Crystal; Symmetry; System; Method; Remark; Result; experimental value
BaSi; Cmcm; -; SCAN; doubtful; mean Fermi velocity 2.768 10⁵ m/s; -
tetragonal Ga4P3As; P-4m2, No. 115; aluminum dopant on a gallium site (next to 2 As and 2 P), 1 in every 16 substituted; DFT-LDA; -; substitution energy -0.31 eV; -
trigonal Cu5Pt; P-3m1, No. 164; (10-10) surface, slab thickness = 9.0 Å; GGA-PBEsol; -; surface energy 1.81 J/m²; -
rhombohedral KCsGe2I6; R3m, No. 160; -; rSCAN; doubtful: it includes the strain energy of another functional's geometry; energy of mixing from CsGeI3 and KGeI3 in the R3m structure 1.238 meV/atom; -
beta-gallium monosulfide; -; nanosheet, 1-layer; DFT-LDA; -; cleavage energy 0.14 J/m²; -
CdZnSe2; R3m; (11-20) surface, 8.4 Å film; GGA-PBE; -; "mean distance to the nearest neighbour 2.490 Å; distance between the film's outermost nuclei 7.016 Å; shortest distance between two atoms 2.420 Å"; -
Ca2N; R-3m; -; MACE-MPA-0 (machine-learned potential); -; volume 23.5 Å³ per atom; volume = 24.02 Å³/atom (298 K, diffraction)
tetragonal B2SbAs; P-4m2, No. 115; -; GGA-PBE; -; "highest zone-centre vibration of the computed cell 686.1 cm⁻¹; energy of mixing from BAs and BSb in the F-43m structure 62.24 meV/atom"; -
orthorhombic Sr2Si (distrontium silicide); Pnma, No. 62; (010) surface, slab thickness = 10.2 Å; GGA-PBEsol; -; electron affinity 2.50 eV; -
fluorite-type CuAl2; -; -; GGA-PBE; -; volume 16.1 Å³ per atom; CuAl2 (I4/mcm): volume = 14.96 Å³/atom (diffraction)
hexagonal TaVSe4; P-6m2, No. 187; neutral vanadium-site vacancy, vs. pure elements, 24 atoms/cell; GGA-PBE; doubtful: it includes the strain energy of another functional's geometry; formation energy 3.74 eV; -
trigonal Bi4TeSe; P-3m1, No. 164; -; PET-OMat-S (machine-learned potential); -; "elastic constant C44 9.55 GPa; Poisson's ratio (Hill average) 0.367"; -
rhombohedral InBiSe2Te; R3m, No. 160; nanosheet, 2L; r2SCAN+D4; doubtful; ionization potential 5.57 eV; -
Mo2N; R-3m; (10-11) surface, 7.3 Å film; DFT-LDA; -; work function 4.27 eV; Mo2N (phase not stated): work function = 5.33 eV
tetragonal Pd2PbAs2; P4/nmm, No. 129; (100) surface, slab thickness = 8.8 Å; GGA-PBE; -; work function 4.57 eV; -
trigonal MgCdS2; P3m1, No. 156; manganese dopant on a cadmium site, 1 in every 9 substituted; GGA-PBE; -; "lattice constant a 4.109 Å; lattice constant c 6.646 Å; mean distance from the doped site to its 4 nearest neighbours 2.418 Å; change in volume per atom -1.043 %"; -
GeCrTe3; -; Al substituting for Cr in a sheet, 16.7% Al; GGA-PBEsol; -; "net spin moment of the cell 15 μB; largest spin moment on one atom 2.802 μB"; -
orthorhombic MoWGe2Si2; Cmmm, No. 65; (010) surface, slab thickness = 8.1 Å; GGA-PBE; -; work function 4.39 eV; -
monoclinic InCs6As3; P21/m, No. 11; mercury dopant on an indium site, 1 in every 4 substituted; GGA-PBE; -; "lattice constant a 10.88 Å; lattice constant b 6.446 Å; lattice constant c 12.43 Å; mean distance from the doped site to its 3 nearest neighbours 2.710 Å; change in volume per atom -0.024 %"; -
tetragonal C (carbon); I41/amd, No. 141; -1% biaxial strain in the (001) plane; GGA-PBEsol; -; "lattice constant a 2.490 Å; lattice constant c 3.566 Å"; -
monoclinic ZrHfSe4; Pc, No. 7; -; HSE06@PBE; -; calculated band gap 1.61 eV; -
FePdAs2Se2; P21; (100) surface, 11.7 Å film; GGA-PBE; doubtful; work function 4.76 eV; -
tetragonal Ga2PN; P-4m2, No. 115; -; DFT-LDA; -; volume 15.2 Å³ per atom; -
MgCdZn2O4; Pm; neutral Li interstitial, 32-atom cell, from the pure elements; AM05; doubtful: it includes the strain energy of another functional's geometry; formation energy -0.35 eV; -